Within r2SCAN+rVV10, Pb₃Bi₂Te₆ (#166) is found to have a bulk modulus of 36 GPa.
Within PBEsol, YPd₃O₄ (#223) is found to have a shear modulus of 37 GPa and a Young's modulus of 106 GPa.
MgZnSi2P4 (P2221) was studied in r2SCAN+rVV10, where its magnetic moment equals 0.00 μB/atom.
LiTaRhIn (#216) was studied in r²SCAN, where its calculated band gap equals 1.22 eV.
Within r2SCAN+rVV10, Ga₅As₅H₅IBr₄ (#8) is found to have a calculated band gap of 1.02 eV.
3R-CuRhO₂ (temperature: 300) was studied in Boltzmann equation in PET-MAD, on a structure that the potential relaxed and DFT didn't, where its share of the lattice thermal conductivity that is tunnelling between modes at 300 K by the Boltzmann equation in a learned potential equals 0.20 %, its share of the heat-carrying phonons' scattering that is by four-phonon collisions at 300 K by the Boltzmann equation in a learned potential equals 24.9 %, its free path beyond which half of the heat is carried at 300 K by the Boltzmann equation in a learned potential equals 66.2 nm, its lattice thermal conductivity along a at 300 K by the Boltzmann equation in a learned potential equals 53.26 W/(m K), its lattice thermal conductivity along b at 300 K by the Boltzmann equation in a learned potential equals 53.26 W/(m K) and its lattice thermal conductivity along c at 300 K by the Boltzmann equation in a learned potential equals 55.21 W/(m K).
Ca₂HgSe₃ (#164) was studied in r2SCAN+rVV10, where its volume equals 25.1 Å³/atom.
the Rb₄Ga₄Ge₁₉(221) surface (#218) was studied in r²SCAN (remark: may be polar), where its surface energy equals 0.88 J/m2.
ZnSnP2 (Pna21) was studied in HSE06, where its volume equals 22.8 Å³/atom.
Within HSE06+D3, AgAuGa2Te4 (I-4) is found to have a volume of 28.9 Å³/atom.
Cd2Sn2Sb3P (C2) was studied in r2SCAN+rVV10 (remark: without scattering by electrons), where its lattice thermal conductivity along a at 300 K by the Boltzmann equation in r2SCAN equals 4.36 W/(m K), its lattice thermal conductivity along b at 300 K by the Boltzmann equation in r2SCAN equals 4.49 W/(m K), its lattice thermal conductivity along c at 300 K by the Boltzmann equation in r2SCAN equals 4.34 W/(m K), its mean lattice thermal conductivity with one isotope of each element at 300 K by the Boltzmann equation in r2SCAN equals 4.43 W/(m K) and its lattice thermal conductivity in its best direction at 300 K by the Boltzmann equation in r2SCAN equals 4.49 W/(m K).
Sc₃Ni₂AuSiSb₂ (#156) was studied in r²SCAN, where its formation energy equals -0.90 eV/atom.
Within r²SCAN, the NaCu₂Ga₈(112) surface (#139) is found to have a surface energy of 0.85 J/m2.
ScVPt₆ (#225) was studied in r²SCAN, where its magnetic moment equals 0.14 μB/atom.
Within r²SCAN, MgCu₂ (#194) is found to have a formation energy of -0.13 eV/atom. Experimentally, MgCu2 (C15, Fd-3m) has a formation enthalpy of -0.121 eV/atom.
Within HSE06, AgCrP2S6 (R3) is found to have a calculated band gap of 2.09 eV. As measured, AgCrP2S6 (P2/c) has an optical gap of 1.32 eV (300 K, absorption onset from transmission and reflection).
Within r²SCAN, ScPt₃B (#129) is found to have a magnetic moment of 0.00 μB/atom.
Within r²SCAN, the BeCo₂N₂(100) surface (#6) (remark: may be polar) is found to have a surface energy of 1.27 J/m2.
Within r²SCAN, Rb₄Au₃Br (#229) is found to have a formation energy of -0.71 eV/atom.
Within Boltzmann equation in r2SCAN, MgHg₃As₁₆ (#4) is found to have a share of the lattice thermal conductivity that is tunnelling between modes at 300 K by the Boltzmann equation in r2SCAN of 25.67 %, a mean width of the phonons, as a share of their frequency, at 300 K by the Boltzmann equation in r2SCAN of 2.34 % and a mean lattice thermal conductivity at 300 K by the Boltzmann equation in r2SCAN of 0.47 W/(m K).
the LiNbO₂F₂(100) surface (#4) was studied in r²SCAN, where its surface energy equals 0.50 J/m2.
Within r²SCAN, the Cs₃AgMgSe₂I₂(107) surface (#119) is found to have a surface energy of 0.22 J/m2.
SiAsTe₃ (#148) was studied in HSE06, where its volume equals 35.2 Å³/atom.
Within HSE06, LiZnInP₂ (#115) is found to have a calculated band gap of 1.71 eV.